Q: What does DFT-HSE06 give for Te substituting for Br in RbKBrI (space group R3m) (1 in 7)?
A: The computed largest gap near E$_F$ is 2.775 eV, the computed energy gap between occupied and unoccupied states is 1.361 eV, the total magnetic moment per cell is 1 μB and the max. atomic spin moment m$_s$ is 0.469 μB.

Q: What does HSE06@PBE give for inverse spinel MgGa$_2$O$_4$ (space group Imma)?
A: The computed largest gap near E$_F$ is 4.411 eV and the computed energy gap between occupied and unoccupied states is 4.411 eV.

Q: What does BLYP give for half-Heusler ScNiSb (space group F$\bar{4}$3m)?
A: The computed largest gap near E$_F$ is 0.357 eV and the computed energy gap between occupied and unoccupied states is 0.357 eV.
As measured, it has a band gap of 0.38 eV (Arrhenius fit of resistivity).

Q: What does DFT-PBEsol give for a neutral N vacancy (site 4 of 6) in Al1 Ga5 N6 (space group P3m1) (48-atom host supercell)?
A: The computed largest gap near E$_F$ is 1.864 eV and the computed energy gap between occupied and unoccupied states is 0.000 eV.

Task: estimate the HSE06@PBE result for a neutral O vacancy (next to 1 Sb and 1 Ta) in K3 O9 Sb2 Ta1 (space group P$\bar{3}$m1) (30-atom host supercell).
Answer: computed largest gap near E$_F$ 1.825 eV and computed energy gap between occupied and unoccupied states 1.825 eV

Task: estimate the DFT (LDA) result for rutile TiO2 (space group P42/mnm).
Answer: computed largest gap near E$_F$ 1.680 eV and computed energy gap between occupied and unoccupied states 1.680 eV
Measurements on it find a band gap of 3.06 eV (rutile, 298 K, stated as direct).

Q: What does HSEsol give for N substituting for O (site 3 of 3) in Mg4ZnO5 (space group R-3m) (1 in 20)?
A: The computed largest gap near E$_F$ is 3.240 eV, the computed energy gap between occupied and unoccupied states is 0.000 eV, the total magnetic moment per cell is 1 μB and the max. atomic spin moment m$_s$ is 0.562 μB.

Q: What does DFT-HSE06 give for a neutral O vacancy (next to 2 Zr) in Ba2ZrTiO6 (space group P4mm) (40-atom cell) (remark: doubtful)?
A: The computed largest gap near E$_F$ is 2.794 eV, the total magnetic moment per cell is 0.492 μB and the max. atomic spin moment m$_s$ is 0.029 μB.
In experiments on undoped Ba2ZrTiO6 (alloy, Pm-3m), the band gap is 3.3 eV (diffuse reflectance).

Q: What does DFT-PBE give for a 2D sheet of Ge1 Sb2 Te4?
A: The computed largest gap near E$_F$ is 0.414 eV and the computed energy gap between occupied and unoccupied states is 0.414 eV.

Q: What does PBE+D3(BJ) give for substitutional Nb on the W site (next to 5 S and 1 Se) in S5 Se1 W3 (space group Cm) (1 out of 9)?
A: The computed largest gap near E$_F$ is 0.827 eV and the computed energy gap between occupied and unoccupied states is 0.000 eV.

Q: What does HSE06+D3(BJ)-ATM give for a neutral C-on-Si antisite in 2H-SiC (space group P63mc) (48-atom cell)?
A: The computed largest gap near E$_F$ is 3.280 eV and the computed energy gap between occupied and unoccupied states is 3.280 eV.
In the lab, undoped SiC (2H, P63mc) shows a band gap of 3.2 eV.

Q: What does DFT-HSE06 give for a 2D sheet of Bi2 Ge1 Te4 (biaxially strained in-plane by +1%)?
A: The computed largest gap near E$_F$ is 0.607 eV and the computed energy gap between occupied and unoccupied states is 0.607 eV.

Q: What does HSE06@PBE give for Ge3Si5 (space group Pmm2)?
A: The computed largest gap near E$_F$ is 0.929 eV and the computed energy gap between occupied and unoccupied states is 0.929 eV.

Q: What does HSE06@PBE give for As1 Ga6 P5 (space group Pmm2)?
A: The computed largest gap near E$_F$ is 2.104 eV and the computed energy gap between occupied and unoccupied states is 2.104 eV.

Task: estimate the PBE+U result for substitutional I on the Se site in Mn1 Se1 (space group R$\bar{3}$m) (1 out of 14).
Answer: computed largest gap near E$_F$ 1.599 eV and computed energy gap between occupied and unoccupied states 0.000 eV
In the lab, undoped Mn1 Se1 (NaCl type, Fm-3m) shows a band gap of 2.5 eV.

Q: What does HSE06@PBE give for substitutional Ge on the Bi site in tetragonal BiOI (space group P4/nmm) (1 out of 8) (remark: doubtful)?
A: The computed largest gap near E$_F$ is 0.986 eV.
Experiment gives undoped BiOI (tetragonal, P4/nmm) a band gap of 1.83 eV (powder, UV-vis diffuse reflectance).

Q: What does DFT-PBE give for substitutional Zn on the Ca site in Ca1 Lu2 S4 (space group I4$_1$/amd) (1 out of 4)?
A: The computed largest gap near E$_F$ is 2.488 eV and the computed energy gap between occupied and unoccupied states is 2.488 eV.

Q: What does DFT-HSE06 give for S5 Se3 Sn4 (space group Cm)?
A: The computed largest gap near E$_F$ is 1.236 eV and the computed energy gap between occupied and unoccupied states is 1.236 eV.
Measurements on SnS1.25Se0.75 (alloy, P-3m1) find an optical gap of 1.71 eV (300 K, piezoreflectance).

Task: estimate the DFT-r2SCAN result for substitutional Ga on the Cd site in Al1 Cd1 In1 O4 (space group Imma) (1 out of 4).
Answer: computed largest gap near E$_F$ 1.973 eV and computed energy gap between occupied and unoccupied states 0.000 eV

Task: estimate the DFT-r2SCAN result for substitutional Pb on the K site in B1 KI (1 out of 16).
Answer: computed largest gap near E$_F$ 3.669 eV and computed energy gap between occupied and unoccupied states 0.000 eV
As measured, undoped KI (Fm-3m) has a band gap of 6.3 eV.

Q: What does DFT-r2SCAN give for Ge3 N8 Si2 Sn1 (space group Pm)?
A: The computed largest gap near E$_F$ is 2.739 eV and the computed energy gap between occupied and unoccupied states is 2.739 eV.

Q: What does PBE0 give for a neutral Si vacancy in chalcopyrite MgSiN$_2$ (space group I$\bar{4}$2d) (32-atom host supercell) (remark: doubtful)?
A: The computed largest gap near E$_F$ is 2.534 eV.
Experimentally, undoped MgSiN2 (wurtzite-type superstructure, orthorhombic, Pna21) has a band gap of 5.6 eV (powder, X-ray absorption and emission spectroscopy).

Q: What does DFT-r2SCAN give for CuPt-ordered GaAlAs$_2$?
A: The computed largest gap near E$_F$ is 1.340 eV and the computed energy gap between occupied and unoccupied states is 1.340 eV.

Task: estimate the DFT-PBEsol result for a neutral S vacancy (site 3 of 3) in Cd1 Hg4 S5 (space group I$\bar{4}$m2) (30-atom host supercell).
Answer: computed largest gap near E$_F$ 0.722 eV and computed energy gap between occupied and unoccupied states 0.722 eV